Simulation summary

Q: What does HSE06 give for F7SnTl in R3, no. 146?
A: The theoretical energy band gap is 3.58 eV.

Task: estimate the r2SCAN+rVV10 result for HgTi2N2Cl4 in C2/c.
Answer: cell volume per atom 20.5 Å^3/atom

Q: What does r2SCAN give for K2O9Te3Ti in P6_3/m, no. 176?
A: The net magnetic moment μ is 0.00 Bohr magnetons per atom.

Q: What does HSE06 give for Bi2CaMg2 in P-3m1, no. 164?
A: The theoretical energy band gap is 1.12 eV.

When Tl4V2O7 (phase not stated) is measured, the density is 8.21 g/cm³ (292 K).
Q: What does r2SCAN+rVV10 give for Tl4V2O7 in P-3m1?
A: The density ρ is 7.45 g cm⁻³, the energy relative to competing phases is -22 meV per atom and the cohesive energy is 4.90 eV per atom.

Q: What does HSE06, on r2SCAN+rVV10's cells give for S2SnSr in P4_12_12, no. 92?
A: The HSE06 energy gap variation ΔE_g upon 1% in-plane stretching is 48 meV.

Q: What does r2SCAN give for Rh2YZr in Fm-3m, no. 225?
A: The cell volume per atom is 18.7 Å^3/atom.

Task: estimate the r2SCAN result for La4Cu3ReO12 in Pmmn.
Answer: theoretical smallest direct gap 0.28 eV

Task: estimate the r2SCAN result for Sc2TiBeC4 in Immm.
Answer: ΔE_f -0.52 eV per atom

Q: What does r2SCAN+U give for CoKNaO3 in C2/c, no. 15?
A: The theoretical energy band gap is 1.07 eV.

In experiments on LiFeO2 (cubic, Fm-3m), the density is 4.368 g/cm³ (single crystal).
Q: What does PBE give for lithium iron(III) oxide (LiFeO2) in Pna2_1, no. 33?
A: The density ρ is 3.52 g cm⁻³, the energy relative to competing phases is -97 meV per atom and the cohesive energy is 4.86 eV per atom.

In the lab, FeCl3 (R-3) shows a volume of 23.12 Å³/atom (diffraction).
Q: What does r2SCAN+U+rVV10 give for molysite (ferric chloride)?
A: The cell volume per atom is 23.1 Å^3/atom.